Computed values

When MgYNO (P4/mmm) is calculated with r2SCAN, the ΔEf is -2.4 eV/atom.

When SnCu2Te3 (Imm2) is calculated with r2SCAN+SOC, the atomic volume is 29 A^3/atom.

When CuC2N3 (copper(I) dicyanamide) (Cmcm) is calculated with r2SCAN+D3(BJ), the lattice constant b is 5.793 Å, the cell length c is 15.60 Å, the crystal density is 2.823 g/cm³ and the average nearest-neighbour interatomic distance is 1.293 Å. Experimentally, it has a = 3.563, b = 6.111, c = 15.259 Å (293 K, powder X-ray diffraction, on the paper's own axes).

We ran PBEsol on VNi2Pd (P4/mmm) and found that its total magnetic moment per atom is 0.3 Bohr magnetons per atom.